First-principles data

## Cd4ZnS4Te (Imm2)
Stillinger-Weber (force field) results
bulk modulus B: 63 GPa

## Pb2SnSi13 (P-42m), using the SnGe2Si13 cell parameters
r2SCAN results
bulk modulus B: 109 GPa

## Ir2B3 (P6_3/mmc)
HSE03 results
bulk modulus B: 313 GPa

## Cd2BeSSe2 (Cm)
PET-OMat-S+D3(BJ) (machine-learned potential) results
bulk modulus B: 61 GPa

## TaCoSi (Cmcm)
r2SCAN results
bulk modulus B: 252 GPa

## dipotassium pentaselenide (C2/m)
r2SCAN results
bulk modulus B: 20 GPa

## Ca4Cs4AsPSb2 (Ama2)
PET-OMat-S+D3(BJ) (machine-learned potential) results
bulk modulus B: 19 GPa

## La4GePTe2 (Imma), Imma order with 62% unlike pairs
PBEsol results
bulk modulus B: 65 GPa

## Al4In3As4Sb3 (R3m)
SevenNet-0 (machine-learned potential) results
bulk modulus B: 48 GPa

## AuAg2Bi4 (C2/m), on the lattice of AuAg2Sn4
r2SCAN results
bulk modulus B: 114 GPa

## MnLu6As2 (P-62m)
PET-OMat-S (machine-learned potential) results
bulk modulus B: 61 GPa

## PdLaP (P6_3/mmc)
PBEsol results
bulk modulus B: 114 GPa

## Al2Ga2InP5 (I-4m2)
PBEsol results
bulk modulus B: 82 GPa

## Ni2Ca2O5 (P4/mmm)
MACE-MPA-0 (machine-learned potential) results
bulk modulus B: 114 GPa

## PbSiGe2 (Pmm2), using the SnSiGe2 cell parameters
r2SCAN results
bulk modulus B: 71 GPa

## PdCo4Pt2 (R3m)
EAM (force field) results
bulk modulus B: 203 GPa

## InAl4PAs4 (Imm2)
r2SCAN results
bulk modulus B: 75 GPa

## Zn2AgMgTe4 (Ama2)
r2SCAN results
bulk modulus B: 45 GPa

## LuYSi2 (Amm2)
PET-OMat-S (machine-learned potential) results
bulk modulus B: 90 GPa

## Nb2MoIr (Fm-3m)
r2SCAN results
bulk modulus B: 250 GPa

## C24H15BiF6O8S8 (P-1)
r²SCAN+D3(BJ) results
bulk modulus B: 23 GPa

## TaZr2C2 (C2/c)
r2SCAN results
bulk modulus B: 190 GPa

## Li4La4SiGe3 (C2)
PBEsol results
bulk modulus B: 52 GPa

## gamma-cuprous bromide (F-43m)
GFN1-xTB (tight binding) results
bulk modulus B: 51 GPa
lab value: bulk modulus = 36.6 GPa (powder, high-pressure neutron diffraction)

## AgFeRh4Al2 (P4/mmm)
MACE-MPA-0 (machine-learned potential) results
bulk modulus B: 186 GPa

## CdLiBN2 (I-4m2)
HSEsol results
bulk modulus B: 88 GPa

## NiPtCo2N (P4/mmm), pressurized to 10 GPa
SevenNet-0 (machine-learned potential) results
bulk modulus B: 282 GPa

## InTi7N2 (Fm-3m)
MACE-MPA-0 (machine-learned potential) results
bulk modulus B: 132 GPa

## Mg2SbN3 (C2/c)
PBEsol results
bulk modulus B: 130 GPa

## Sc2RuIr (Fm-3m)
MACE-MPA-0 (machine-learned potential) results
bulk modulus B: 163 GPa

## CoPd6Al (P4/mmm)
EAM (force field) results
remark: not the ground state
bulk modulus B: 171 GPa

## Hf2Ta5 (I4/mmm)
PET-OMAD-S (machine-learned potential) results
bulk modulus B: 134 GPa